Zn$_5$Cd$_6$Ni$_2$ (I$\bar{4}$3m, #217) was studied in PBE, where its largest on-site spin moment equals 0.000 μB.
Within PBE, Mn$_4$LuSi$_2$ (P4$_2$/mnm, #136) is found to have a largest on-site spin moment of 0.000 μB.
Within r2SCAN+D4, BeO (F-43m) is found to have a calculated bandgap of 7.79 eV. Experimentally, BeO (wurtzite, P63mc) has a band gap of 10.6 eV.
rock-salt NaF was studied in HSE06@PBE, where its calculated bandgap equals 8.24 eV. Experimentally, it has a band gap of 11.5 eV (approximate value).
Within r2SCAN, alpha-Fe2O3 (R-3c) (+4.5% biaxial strain in the (0001) plane, other dimensions held) is found to have a strain energy per atom of 58.73 meV per atom and a half-trace of the in-plane stress tensor (compression negative) of 19.26 GPa.
Al$_2$GaP$_3$ (I$\bar{4}$m2, #119) (-1% (100) biaxial strain) was studied in GW (G0W0@PBEsol), where its calculated bandgap equals 2.12 eV.
Within PBE+D3(BJ), Al$_2$Cu (I4/mmm, #139) is found to have a ρ of 4.639 g/cm3, a mean nearest-neighbour (NN) spacing of 2.609 angstrom, a cell length a of 2.729 angstrom, a unit-cell parameter c of 11.29 angstrom and a ⟨d⟩ from the Al site to its 13 NNs of 2.798 angstrom. Experiment gives it a = 4.04, c = 5.8 Å (θ', tetragonal, precipitate in Al-Li alloys). Experiment gives Al2Cu (θ, I4/mcm) a density of 4.27 g/cm³.
Within PBEsol, EuCaTi2O6 (P4/mmm) (on the lattice of EuSrTi2O6) is found to have a net spin moment of 0.68 μB per atom.
Within rev-vdW-DF2, SnZnS$_2$ (P4mm, #99) is found to have a V/N of 22.6 Å3/atom.
Within PBE, In$_2$AsSb (R3m, #160) (ε_[1$\bar{1}$00] = -1%, uniaxial) is found to have a V/N of 33.2 Å3/atom.
zinc-blende CdS (+3% equibiaxial strain in (001), other strain components zero) was studied in PBE, where its calculated E$_g$ (direct) equals 0.856 eV. In experiments on unstrained CdS (sphalerite, F-43m), the band gap is 2.42 eV (298 K).
pyrochlore Ta$_2$Ca$_2$O$_7$ was studied in HSE06@PBE, where its calculated bandgap equals 4.32 eV.
NbZrSnBaO$_6$ (P4mm, #99) was studied in LDA, where its ΔH$_f$ equals -3.05 eV/atom.
A 2D sheet of GaSe was studied in PBE (remark: without LO-TO splitting), where its highest Γ-point phonon frequency equals 294 cm^-1.
Within rVV10, Ge$_5$C$_7$ (P3m1, #156) (-1% (0001) biaxial strain) is found to have a V/N of 11.7 Å3/atom.
Within SevenNet-l3i5+D3(BJ) (machine-learned potential), Si2N2O (Cmc21) (+2% biaxial strain in the (001) plane) is found to have a strain energy per atom of 9.440 meV per atom and a half-trace of the in-plane stress tensor (compression negative) of 6.421 GPa.
Within r2SCAN, Nb4CN3 (C2/m) (P-3m1 order) is found to have a calculated bandgap of 0.00 eV.
C49 ZrSi$_2$ (+2.4% (001) biaxial strain) was studied in PBE, where its V/N equals 17.4 Å3/atom. Measurements on unstrained ZrSi2 (Cmcm) find a volume of 16.79 Å³/atom (diffraction).
Al$_2$Cu$_2$S$_3$Se (C2, #5) was studied in PET-MAD-S 1.6+D3(BJ) (machine-learned potential) (remark: without LO-TO splitting), where its highest Γ-point phonon frequency equals 435 cm^-1.
Within PBEsol, Al$_4$PAs$_3$ (Amm2, #38) (applied [001]–[010] shear of +5.4%) (remark: without LO-TO splitting) is found to have a highest Γ-point phonon frequency of 410 cm^-1.
Within PBE, Ga$_2$AlIn$_3$P$_6$ (P31m, #157) is found to have a V/N of 23.6 Å3/atom.
Au$_4$O$_3$S$_3$ (C2, #5) (+3% (001) biaxial strain) was studied in HSE06@PBE, where its calculated bandgap equals 1.05 eV.
Within r2SCAN, CoRu (P3m1, #156) (-2% (0001) biaxial strain) is found to have a net spin moment of 0.82 μB per atom.
Within PBEsol, a 2D sheet of MnOBr is found to have a WF of 5.56 eV.
Within r2SCAN, IrTaBa$_2$O$_6$ (P4/mmm, #123) is found to have an electronic DOS in a window of about ±0.2 eV centered on the Fermi energy of 0.140 states/eV per atom.
WTi2VSi4 (Pmm2) was studied in SevenNet-l3i5 (machine-learned potential) (remark: doubtful: it relaxed to a cell whose proportions differ from the given one's by over 8%; without LO-TO splitting), where its highest Γ-point phonon frequency equals 417 cm^-1.
Within HSE06@PBE, beta-NaFeO2-type MgSiN$_2$ is found to have a calculated E$_g$ (direct) of 6.150 eV. Experimentally, MgSiN2 (Pna21) has a smallest direct gap of 6.35 eV (film, optical transmittance).
Within r2SCAN, Zr$_2$Pb$_4$Sb$_2$O$_{13}$ (Imm2, #44) is found to have a longest Zr bond length in the first coordination shell of 2.113 angstrom.
Within MACE-MPA-0 (machine-learned potential), La2ZnPbSi2 (Imm2) (remark: doubtful: it relaxed to a cell whose proportions differ from the given one's by over 8%; without LO-TO splitting) is found to have a highest Γ-point phonon frequency of 298 cm^-1.
Within RPBE+D3, InGaSb2 (P3m1) (+3% uniaxial strain along [1-100]) is found to have a calculated bandgap of 0.00 eV. In the lab, unstrained Ga0.5In0.5Sb (alloy, F-43m) shows a band gap of 0.34 eV.
ZrHfS$_2$Se$_2$ (Pm, #6) (ε_[010] = +2.4%, uniaxial) was studied in r2SCAN+rVV10, where its lowest zone-center optical phonon frequency (negative if imaginary) equals 64.87 cm^-1.
PtCs$_2$I$_6$ (Fm$\bar{3}$m, #225) was studied in GLLB-SC (remark: doubtful), where its harmonic average of the effective mass of holes over crystal directions equals 0.975 m0.